Simulation summary

GLLB-SC gives Mg4 Se3 Te1 in #156 a calculated smallest direct gap of 3.530 eV.
HSE06@PBE gives Pb1 S1 Se1 Zn1 in #156 (under 6 GPa pressure) a calculated smallest direct gap of 1.475 eV.
PBE predicts that cubic HfO2 in #225 (under 9 GPa pressure) has a calculated smallest direct gap of 3.976 eV. Experimentally, HfO2 (phase not stated) at ambient pressure has a smallest direct gap of 5.9 eV.
r²SCAN+rVV10 gives La1 O3 Sc1 in #194 (+1% [0001] uniaxial strain) a calculated smallest direct gap of 3.775 eV. Measurements on unstrained La1 O3 Sc1 (Pnma) find a band gap of 6.0 eV (onset of optical conductivity).